Simulation summary

When Sb2O3 in Iba2 is calculated with r²SCAN, the mass density is 5.56 g/cm^3, the energy above the convex hull of competing phases is 23 meV per atom and the energy of cohesion is 4.11 eV atom⁻¹. In the lab, Sb2O3 (phase not stated) shows a density of 5670 kg/m³ (293 K) and a cohesive energy of 4.14 eV per atom (heats of formation). When LiCuO2 in P21/c is calculated with G0W0 with the Wannier-Mott model (from r2SCAN) (remark: with the binding by the Wannier-Mott model), the computed optical energy gap from BSE on top of G0W0 is 1.61 eV. We ran a model fitted to full electron-phonon transport (PBEsol, on bands fitted to HSE06's, with spin-orbit coupling) on LaHSe in P6_3/mmc, no. 194 and found that its p-type PF_max (averaged over directions, model fitted to full electron-phonon matrix elements) is 9.2 μW/(cm K²). We ran r2SCAN+rVV10 on antiperovskite Ce3AlN in Pm-3m and found that its net spin moment is 0.50 μB/atom. We ran HSE on PbFCl-type CaHCl in P4/nmm and found that its E_f is -1.62 eV atom⁻¹. Experiment gives it a formation enthalpy of -504.2 kJ/mol (at 298 K). When Lu3B2N2 in R-3m is calculated with r²SCAN, the width of the hyperbolic energy window is 0.00 eV, the chroma in the L*a*b* color space is 4, the perceptual lightness L* is 64, the redness (a*) is 0.00, the CIELAB b* is -4 and the minimum plasma energy over polarizations is 2.65 eV. When Zr3O in R32, no. 155 is calculated with r2SCAN+rVV10, the mass density is 6.75 g/cm^3, the energy above the convex hull of competing phases is -13 meV per atom, the energy of cohesion is 6.75 eV atom⁻¹ and the total DOS at the Fermi energy is 0.36 per eV per atom. We ran anisotropic Eliashberg theory in r2SCAN on DyPd2Ga3 in P6/mmm and found that its superconducting transition temperature from anisotropic Eliashberg theory with the r2SCAN functional is 2.3 K. We ran r2SCAN+rVV10 on La2O2(C4O4) in C2/m, no. 12 and found that its E_f is -1.96 eV atom⁻¹. We ran GGA-PBEsol on SrMgHg2 in Fm-3m, no. 225 (wavelength: 633, thickness: 10) and found that its chroma in the L*a*b* color space is 27, its solar absorptance of a flat surface is 22 %, its light transmittance τ_v of a layer of thickness 10 nm under daylight illumination is 53 %, its width of the hyperbolic energy window is 0.00 eV and its difference in %R between polarizations (λ = 633 nm) is 0 points. We ran HSE on AgTaO3 in R-3c, no. 167 and found that its computed min. direct gap is 3.54 eV. We ran r²SCAN on EuNbN2 in R-3m, no. 166 and found that its mass density is 8.84 g/cm^3, its energy above the convex hull of competing phases is 6 meV per atom, its energy of cohesion is 5.89 eV atom⁻¹ and its total DOS at the Fermi energy is 0.50 per eV per atom. We ran r²SCAN on LiMg2Ge in Fm-3m, no. 225 and found that its E_f is -0.13 eV atom⁻¹. When cubic RbTaO3 is calculated with a calculation of effective masses (r2SCAN on HSE06's structure, without spin-orbit coupling), the ⟨m_h*⟩ (r²SCAN) is 2.09 m₀, the electron density-of-states effective mass is 1.76 m₀, the effective electron mass m_n* in the direction of lowest mass is 0.46 m₀, the effective electron mass m_n* in the direction of largest mass is 0.46 m₀, the interband spacing to the next-higher band at the electron band edge is 0.00 eV and the hole DOS mass is 7.65 m₀. We ran r²SCAN on YbNiIn4 in Cmcm, no. 63 and found that its volume per atom is 21.9 Å³/atom. In experiments on it, the volume is 22.15 Å³/atom (diffraction). We ran r²SCAN on CeOsAsN in P4/nmm and found that its volume per atom is 17.2 Å³/atom. When Ca2SbO3(OH)3 in Pmn21 is calculated with r²SCAN, the E_f is -2.05 eV atom⁻¹. When YMg2Pt in Fm-3m, no. 225 is calculated with r²SCAN, the solar absorptance of a flat surface is 47 %, the localised surface plasmon Q factor (−ε_1/ε_2) for 633 nm light is 0.13, the R(633 nm) is 54 % and the light transmittance τ_v of a layer of thickness 10 nm under daylight illumination is 31 %. We ran GGA-PBEsol on YRu2As2 in I4/mmm, no. 139 and found that its volume per atom is 17.1 Å³/atom. When Nd2TiO2Se3 in Cmcm, no. 63 is calculated with r²SCAN, the optical permittivity ε_opt is 9.05, the wavenumber of the softest optical phonon is -97 cm^-1, the highest Γ-point phonon frequency including LO–TO splitting is 597 cm^-1, the largest principal refractive index is 3.37 and the maximum principal value of the titanium Born effective charge tensor is 8.77 e. When MgGa2As2S4 in P-3m1, no. 164 is calculated with r2SCAN+rVV10, the mass density is 3.74 g/cm^3, the energy above the convex hull of competing phases is 13 meV per atom and the energy of cohesion is 3.75 eV atom⁻¹. We ran phonons alone in PBEsol, at 300 K on Ca2Pd3Zn in R-3m, no. 166 and found that its electron mean free path at room temperature is 20.1 nm. When CoPS in Pmn2_1, no. 31 is calculated with HSE, the computed min. direct gap is 1.89 eV. When Ba(SeH)2 in P-1 is calculated with DD-r2SCANH with spin-orbit coupling, the smallest vertical gap relative to the band gap E_g, both from DD-r2SCANH is 0.05 eV. We ran r²SCAN on Rb2CoH5 in P4/mmm, no. 123 and found that its volume per atom is 16.1 Å³/atom. We ran r²SCAN on LiCaCd in Pnma, no. 62 and found that its volume per atom is 25.8 Å³/atom. When Sc2(CN2)3 in C2/m, no. 12 is calculated with r2SCAN+rVV10, the E_f is -0.89 eV atom⁻¹. When Sb4O5 in I-4m2, no. 119 is calculated with r2SCAN with independent particles and HSE06's gap, the ion-clamped dielectric constant within the independent-particle approximation (IPA) is 4.59, the V_d is 11.0, the polarization anisotropy of the absorption onset is 0.15 eV, the theoretical maximum solar cell efficiency for a film 500 nm thick is 3.0 % and the optical absorption coefficient α at 589 nm is 0.00 per μm. We ran vdW-DF2 on N3Br in Pmc2_1, no. 26 and found that its net spin moment is 0.00 μB/atom. When KPt2Sn2 in P4/nmm, no. 129 is calculated with r2SCAN+rVV10, the volume per atom is 23.2 Å³/atom. We ran GGA-PBEsol on Sr2ScAsO6 in R-3, no. 148 and found that its ε(0) is 24.5. We ran r²SCAN on La2Zn17 in R-3m, no. 166 and found that its maximum phonon frequency ω_max at the Gamma point (no NAC) is 233 cm^-1, its wavenumber of the softest optical phonon is 72 cm^-1 and its frequency of La vibrating in phase with its periodic images is 123 cm^-1.